Calculated properties

* NaBiZr2O6 in Fm-3m: MACE-MPA-0 (machine-learned potential) (remark: without LO-TO splitting) top optical phonon 834 cm-1
* tetragonal Fe2LaSrO6 in P4/mmm, no. 123, [001] axis strained uniaxially by +1%: PBEsol density of states within about 0.2 eV of the Fermi level 0.306 states/eV per atom, spin polarisation near the Fermi level -46.76 %, largest spin moment on one atom 2.682 μB, energy relative to the unstrained cell 0.763 meV/atom, uniaxial stress, positive in tension 2.434 GPa
* 1T-TaS2, under 2 GPa pressure: PBE+D3(BJ) change in volume -3.661 %
* cubic Ti5SiN8 in F-43m, no. 216, using the Ge5SiN8 cell parameters: PBE calculated band gap 0.39 eV
* GeSi5N8 in Pm, -3% biaxial strain in the (001) plane: PBE mean in-plane stress, positive in tension -13.98 GPa
* orthorhombic TaNb2VO8 in Cmm2, no. 35, -0.5% biaxial strain parallel to (001): r2SCAN lattice constant a 6.668 Å, lattice constant b 6.729 Å, lattice constant c 6.155 Å, density 6.563 g/cm³, mean distance to the nearest neighbour 1.992 Å, shortest distance from V to its first shell of neighbours 2.019 Å
* Ag3Co3Sn2 in R3m, spins alternating (10-10) planes: PBE net moment 0.00 μB/atom
* ZrTi3S8, sheet: PBEsol ionization energy 5.94 eV
* rhombohedral ordered Hf0.5Zr0.5C in R-3m, no. 166: PBE density of states within about 0.4 eV of the Fermi level 0.153 states/eV per atom
* cubic CuSe in F-43m, no. 216: PET-MAD-S 1.6 (machine-learned potential) energy of formation -0.20 eV/atom; vs experimental value: CuSe (α, P63/mmc): formation enthalpy = -39.5 kJ/mol (298.15 K, direct synthesis calorimetry)
* monoclinic GeSi2O6 in C2, no. 5, applied [100]–[010] shear of +1.5%: PBE (remark: doubtful) hole mass (harmonic mean over directions) 3.435 m_e
* rhombohedral CaCl2 in R-3m, no. 166: PBE+D3(BJ) mean electron mass 0.94 m_e
* rutile HfO2: HSE06@PBE calculated band gap 5.82 eV; vs experimental value: HfO2 (phase not stated): band gap = 5.78 eV
* tetragonal AlZnFeCr in P4mm, no. 99: SevenNet-0 (machine-learned potential) lowest optical phonon at the zone centre (negative if imaginary) 116.7 cm⁻¹
* GeZrO4 in P-4m2: LDA+U calculated band gap 1.16 eV
* monoclinic ordered In0.75Al0.25N in Pm, no. 6: PBEsol calculated smallest direct gap 0.356 eV
* BN in P-6m2, +3% biaxial strain in the (0001) plane: GLLB-SC calculated band gap 7.05 eV; vs experimental value: unstrained BN (P-6m2): optical gap = 6.04 eV (deep-UV cryogenic micro-photoluminescence of the exciton)
* rhombohedral TiLa2CaO6 in R-3, no. 148: SevenNet-l3i5 (machine-learned potential) energy of formation -3.28 eV/atom
* monoclinic Ni3Co3MoTa in Pm, no. 6: EAM (force field) shear modulus (Hill average) 45.08 GPa, Young's modulus (Hill average) 121.6 GPa, Poisson's ratio (Hill average) 0.349, longitudinal speed of sound in a polycrystal 4.242 km/s, transverse speed of sound in a polycrystal 2.043 km/s, elastic Debye temperature 297.8 K
* hexagonal Nb3C2 in P63/mmc, no. 194: r2SCAN volume 13.4 Å³/atom
* monoclinic Sn4CuAu3 in C2/m, no. 12, -3% biaxial strain in (001), no Poisson relaxation: LDA density of states within about 0.2 eV of the Fermi level 0.301 states/eV per atom, energy relative to the unstrained cell 30.66 meV/atom, mean in-plane stress, positive in tension -8.698 GPa
* GaP in R-3m: HSE06@PBE calculated band gap 1.43 eV; vs experimental value: GaP (phase not stated): band gap = 2.26 eV (indirect, approximate)
* monoclinic Ge2Sb2Se2Te3 in Cm, no. 8: PBE shortest distance from Ge to its first shell of neighbours 2.559 Å, longest distance from Ge to its first shell of neighbours 3.477 Å
* orthorhombic CdN2 in Pna21, no. 33: PBEsol mean electron mass 1.18 m_e
* tetragonal LiKTe in P4/nmm, no. 129, -1.5% biaxial strain parallel to (001): LDA energy relative to the unstrained cell 1.981 meV/atom, mean in-plane stress, positive in tension -0.665 GPa
* tetragonal Cu2MgSe2 in P-4m2, no. 115: PET-MAD-S 1.6 (machine-learned potential) volume 19.6 Å³/atom
* perovskite NaSbO3 in Pnma, no. 62, input geometry: Pna21, No. 33: MACE-MPA-0 (machine-learned potential) energy of formation -1.72 eV/atom
* rhombohedral AlGa3Zn2O8 in R-3m, no. 166: PBEsol hole mass (harmonic mean over directions) 1.984 m_e
* orthorhombic Pd3VZr2Si3 in Amm2, no. 38: RPBE net moment 0.10 μB/atom
* VTe2, two-dimensional crystal: PBE net moment 0.34 μB/atom
* Bi2Te3, sheet: RPBE electron affinity 4.36 eV
* trigonal SnSi5 in P3m1, no. 156, -1.2% biaxial strain parallel to (0001): PBEsol calculated band gap 0.00 eV